First-principles data

InAuAt4 in I-4, #82 by MGGAC => harmonic average of the effective mass of holes over crystal directions 0.792 m_e
fluorine in Fmmm, #69, at 1 GPa by RS-DDH => theoretical lowest direct bandgap 10.57 eV
Co4Si in I4/m, #87, -1.5% uniaxial strain along [001], other dimensions held by GGA-PBEsol => theoretical VBM–CBM gap 0.00 eV
kotulskite (palladium monotelluride), +1% biaxial strain in the (0001) plane, other dimensions held by N12 => lowest zone-center optical phonon frequency (negative if imaginary) 70.47 cm^-1
In4NPAs2 in R3m, +2% uniaxial strain along [1-100], other dimensions held by r²SCAN (remark: without LO-TO splitting) => top zone-centre optical mode 498 cm^-1
Zn2Pd2MgBa in P-3m1, #164, +1% biaxial strain in the (11-20) plane by PET-OMat-S (machine-learned potential) => lowest zone-center optical phonon frequency (negative if imaginary) 57.10 cm^-1
Rh5Ta3 in Cmmm, #65, +1.6% biaxial strain in the (001) plane, other dimensions held by r²SCAN => mean density of states in a window of roughly ±0.2 eV centred on E_F 0.704 states/eV per atom, strain energy 13.07 meV/atom, direction-averaged in-plane stress σ_ip (positive for tension) 8.337 GPa
WC-type NbN in P-6m2, at 5 GPa by TM => cell volume per atom 10.7 Å³ per atom [experiment: NbN (P-6m2) at ambient pressure: volume = 10.44 Å³/atom (diffraction)]
Ta2MoN3 in R32, +2% uniaxial strain along [0001] by r²SCAN => lowest zone-center optical phonon frequency (negative if imaginary) 190.6 cm^-1
ordered In0.5Al0.5P0.5As0.5 in P3m1, #156, +4.5% shear strain between [1-100] and [0001] by r²SCAN => theoretical lowest direct bandgap 1.355 eV
ZrMoSe3Te in P3m1 by r²SCAN+rVV10 (remark: without LO-TO splitting) => top zone-centre optical mode 298 cm^-1
Ag2MgBa3 in P4/mmm, #123 by HSE => mean density of states in a window of roughly ±0.4 eV centred on E_F 0.825 states/eV per atom
GaAl3N4 in Cm, -1% biaxial strain in the (001) plane by HSE => theoretical lowest direct bandgap 5.011 eV [experiment: GaAl3N4 (alloy, P63mc): band gap = 5.2 eV (film, doped, 295 K, photoluminescence)]
ordered Ta0.5Nb0.5C in P-6m2, #187 by rMS-RPBEl => cell volume per atom 13.1 Å³ per atom
Al2In4AsPSb4 in C2, #5, at 2 GPa by GGA-PBEsol => theoretical VBM–CBM gap 0.20 eV
Rb3Cs3H3BrCl2 in Cm, #8 by r²SCAN+D3(BJ)-ATM => maximum zone-centre vibrational frequency of the computational cell 581.9 cm^-1, ΔE_mix vs. R3m CsRbHCl and R3m CsRbHBr 1.392 meV/atom
Au2PtY in P4/mmm, #123 by GGA-PBEsol (remark: without LO-TO splitting) => top zone-centre optical mode 176 cm^-1
HfMnIrRh in F-43m by r²SCAN => a-axis lattice constant 6.320 Å, ρ 13.91 g/cc, average nearest-neighbour interatomic distance 2.737 Å
Ga2Au2MgBa in P-3m1, #164 by MACE-MPA-0 (machine-learned potential) => lowest zone-center optical phonon frequency (negative if imaginary) 47.66 cm^-1
WTiS3Se in P3m1, #156 by optB88-vdW => theoretical VBM–CBM gap 0.00 eV
ordered Mg2PdSn0.5Ge0.5 in P-6m2, #187 by GGA-PBEsol (remark: without LO-TO splitting) => top zone-centre optical mode 303 cm^-1
TlZr4Sc in Cmmm, #65 by HSE => theoretical VBM–CBM gap 0.00 eV
Au5Ta in C2/m, #12, +3% biaxial strain in the (001) plane, other dimensions held by GGA-PBEsol => lowest zone-center optical phonon frequency (negative if imaginary) 32.34 cm^-1
In5AuS4Se4 in P-42m, #111 by PET-OMat-S (machine-learned potential) => isotropic shear modulus μ (Hill approximation) 12.70 GPa, isotropic Young's modulus in the Voigt–Reuss–Hill (VRH) scheme 32.74 GPa, elastic stiffness constant C11 38.08 GPa, elastic stiffness constant C12 23.40 GPa, elastic stiffness constant C13 18.65 GPa, elastic stiffness constant C33 35.84 GPa